First-principles data

Task: estimate the r²SCAN+D4 result for a lanthanum substitutional on magnesium in MgZn3O4 in P3m1, #156 (1 of 4 replaced).
Answer: calculated maximum bandgap in the neighbourhood of the Fermi energy 1.464 eV and calculated E_LUMO − E_HOMO 0.000 eV
In experiments on MgZn3O4 (alloy, P63mc), the band gap is 3.83 eV (film, optical absorption).

Q: What does vdW-DF-C09 give for P substituting for O in scheelite SrWO4 in I41/a (1 in 16)?
A: The calculated maximum bandgap in the neighbourhood of the Fermi energy is 1.729 eV and the calculated E_LUMO − E_HOMO is 0.314 eV.

Q: What does HSE06@PBE give for GaAlSb2 in Cm, #8?
A: The calculated maximum bandgap in the neighbourhood of the Fermi energy is 1.060 eV and the calculated E_LUMO − E_HOMO is 1.060 eV.

Q: What does HSE06@PBE give for W2SSe3 in P-6m2, #187?
A: The calculated maximum bandgap in the neighbourhood of the Fermi energy is 1.010 eV and the calculated E_LUMO − E_HOMO is 1.010 eV.

Q: What does HSE06@PBE give for a neutral Sb-on-I antisite in SbSI in Pnma (24-atom cell) (remark: doubtful)?
A: The calculated maximum bandgap in the neighbourhood of the Fermi energy is 0.717 eV.
Measurements on undoped SbSI (paraelectric orthorhombic Pnma) find a band gap of 1.89 eV (single crystal, 300 K, optical absorption spectroscopy).

Task: estimate the HSE06@PBE result for neutral germanium on the silicon site (site 1 of 13) in GeSi13 in Cm, #8 (supercell of 42 atoms).
Answer: calculated maximum bandgap in the neighbourhood of the Fermi energy 1.131 eV and calculated E_LUMO − E_HOMO 1.131 eV

Q: What does WC give for a neutral Hf vacancy in HfZrO4 in Pban (24-atom cell)?
A: The calculated maximum bandgap in the neighbourhood of the Fermi energy is 2.862 eV and the calculated E_LUMO − E_HOMO is 0.214 eV.

Task: estimate the PBE0 result for a neutral Te-on-Se antisite (site 1 of 2) in Cd4SSe2Te in Pm (32-atom cell).
Answer: calculated maximum bandgap in the neighbourhood of the Fermi energy 1.961 eV and calculated E_LUMO − E_HOMO 1.961 eV

Q: What does PBEsol give for NaBeSb in P63/mmc, #194 (at a (0001) biaxial strain of -1.6%)?
A: The calculated maximum bandgap in the neighbourhood of the Fermi energy is 0.725 eV and the calculated E_LUMO − E_HOMO is 0.725 eV.

Task: estimate the vdW-DF-cx result for CdZn5O6 in Pmm2.
Answer: calculated maximum bandgap in the neighbourhood of the Fermi energy 0.477 eV and calculated E_LUMO − E_HOMO 0.477 eV

Task: estimate the r²SCAN result for a neutral vacancy on the chromium sublattice in spinel cobalt chromite (supercell of 28 atoms).
Answer: calculated maximum bandgap in the neighbourhood of the Fermi energy 0.491 eV and calculated E_LUMO − E_HOMO 0.000 eV
In experiments on undoped CoCr2O4 (Fd-3m), the band gap is 2.5 eV (single crystal, 10 K, optical conductivity onset from reflectivity).

Q: What does HSE06 give for a neutral vacancy on the selenium sublattice in a sheet of Mo3Se2S4 (supercell of 36 atoms)?
A: The calculated maximum bandgap in the neighbourhood of the Fermi energy is 1.610 eV and the calculated E_LUMO − E_HOMO is 1.610 eV.

Task: estimate the PBE0@PBE result for a lithium substitutional on magnesium (site 1 of 2) in clinopyroxene magnesium metagermanate (Li doping level: 25%).
Answer: calculated maximum bandgap in the neighbourhood of the Fermi energy 2.723 eV, calculated E_LUMO − E_HOMO 2.225 eV, net magnetic moment of the simulation cell (spin only) 1 Bohr magnetons and highest spin moment of any atom 0.256 Bohr magnetons
In experiments on undoped MgGeO3 (Pbca), the optical gap is 5.68 eV (polycrystal, 295 K, diffuse reflectance).

Q: What does PBEsol give for Hf3Zr3N4O6 in Cm, #8?
A: The calculated maximum bandgap in the neighbourhood of the Fermi energy is 2.746 eV and the calculated E_LUMO − E_HOMO is 2.746 eV.

Task: estimate the PBEsol result for an iron substitutional on silicon (site 1 of 2) in α-silicon nitride (1 of 12 replaced).
Answer: calculated maximum bandgap in the neighbourhood of the Fermi energy 2.017 eV and calculated E_LUMO − E_HOMO 0.151 eV
Experimentally, undoped Si3N4 (P31c) has an optical gap of 5.6 eV (powder, diffuse reflectance edge).

Q: What does revPBE+D3(BJ) give for a neutral vacancy on the tellurium sublattice (site 4 of 6) in Bi3SbTe6 in Cm, #8 (supercell of 30 atoms)?
A: The calculated maximum bandgap in the neighbourhood of the Fermi energy is 0.386 eV and the calculated E_LUMO − E_HOMO is 0.386 eV.

Q: What does HSE06@PBE give for a neutral vacancy on the oxygen sublattice (site 3 of 4) in CsLiH4SO5 in Cm, #8 (supercell of 24 atoms)?
A: The calculated maximum bandgap in the neighbourhood of the Fermi energy is 5.577 eV and the calculated E_LUMO − E_HOMO is 5.577 eV.

Q: What does PW91+U give for CrFeO3 in R32, #155?
A: The calculated maximum bandgap in the neighbourhood of the Fermi energy is 2.082 eV and the calculated E_LUMO − E_HOMO is 2.082 eV.
In experiments on CrFeO3 (alloy, R-3c), the band gap is 1.67 eV (diffuse reflectance at room temperature).

Q: What does HSE06+D3(BJ) give for SnGe2N4 in Imma, #74?
A: The calculated maximum bandgap in the neighbourhood of the Fermi energy is 2.020 eV and the calculated E_LUMO − E_HOMO is 2.020 eV.

Task: estimate the r²SCAN+rVV10 result for LaYNb2O8 in C2, #5.
Answer: calculated maximum bandgap in the neighbourhood of the Fermi energy 4.032 eV and calculated E_LUMO − E_HOMO 4.032 eV

Task: estimate the r²SCAN result for GaAlN2 in Pmn21, #31.
Answer: calculated maximum bandgap in the neighbourhood of the Fermi energy 3.445 eV and calculated E_LUMO − E_HOMO 3.445 eV

Q: What does PBE0@PBE give for a neutral vacancy on the oxygen sublattice (site 1 of 4) in CdZnW2O8 in P2, #3 (supercell of 24 atoms)?
A: The calculated maximum bandgap in the neighbourhood of the Fermi energy is 3.093 eV and the calculated E_LUMO − E_HOMO is 3.093 eV.

Q: What does LDA give for a neutral vacancy on the oxygen sublattice (next to 3 Al and 1 Ga) in InGaAl2O6 in Cm, #8 (supercell of 30 atoms)?
A: The calculated maximum bandgap in the neighbourhood of the Fermi energy is 1.971 eV and the calculated E_LUMO − E_HOMO is 1.971 eV.

Q: What does HSE06 give for 2H-tin(IV) sulfide?
A: The calculated maximum bandgap in the neighbourhood of the Fermi energy is 2.342 eV and the calculated E_LUMO − E_HOMO is 2.342 eV.
In experiments on it, the band gap is 2.1 eV (n-type).

Task: estimate the HSE06 result for a tin substitutional on arsenic in K3Li3PAs in R3m, #160 (1 of 4 replaced) (remark: doubtful).
Answer: calculated maximum bandgap in the neighbourhood of the Fermi energy 0.603 eV

Task: estimate the PBEsol result for a neutral vacancy on the tin sublattice (site 2 of 2) in Sn3SiO8 in Cmmm, #65 (supercell of 24 atoms).
Answer: calculated maximum bandgap in the neighbourhood of the Fermi energy 0.940 eV and calculated E_LUMO − E_HOMO 0.000 eV

Q: What does r²SCAN give for a neutral vacancy on the selenium sublattice (next to 2 Sn and 1 Ti) in a sheet of ZrTiSnSe6 (supercell of 27 atoms)?
A: The calculated maximum bandgap in the neighbourhood of the Fermi energy is 0.264 eV and the calculated E_LUMO − E_HOMO is 0.192 eV.

Q: What does TASK give for a neutral vacancy on the silicon sublattice in antifluorite magnesium silicide (supercell of 24 atoms) (remark: doubtful: the moment doesn't fit the electron count, so bands are partly filled on this k-mesh)?
A: The calculated maximum bandgap in the neighbourhood of the Fermi energy is 0.395 eV and the calculated E_LUMO − E_HOMO is 0.000 eV.
Experiment gives undoped Mg2Si (antifluorite, Fm-3m) a band gap of 0.78 eV (indirect, extrapolated to 0 K, electrical measurements).

Q: What does HSE06@PBE give for Hf3ZrO8 in P2/m, #10?
A: The calculated maximum bandgap in the neighbourhood of the Fermi energy is 5.650 eV and the calculated E_LUMO − E_HOMO is 5.650 eV.

Task: estimate the r²SCAN0+D4 result for a chlorine substitutional on fluorine in fluorite calcium fluoride (1 of 32 replaced).
Answer: calculated maximum bandgap in the neighbourhood of the Fermi energy 9.255 eV and calculated E_LUMO − E_HOMO 9.255 eV
In the lab, undoped CaF2 (Fm-3m) shows a band gap of 12.0 eV (approximate value).

Task: estimate the HSE06 result for YScTa2O8 in P2, #3.
Answer: calculated maximum bandgap in the neighbourhood of the Fermi energy 5.798 eV and calculated E_LUMO − E_HOMO 5.798 eV

Q: What does r²SCANh give for BaTiSi3O9 in P-6c2, #188?
A: The calculated maximum bandgap in the neighbourhood of the Fermi energy is 4.599 eV and the calculated E_LUMO − E_HOMO is 4.599 eV.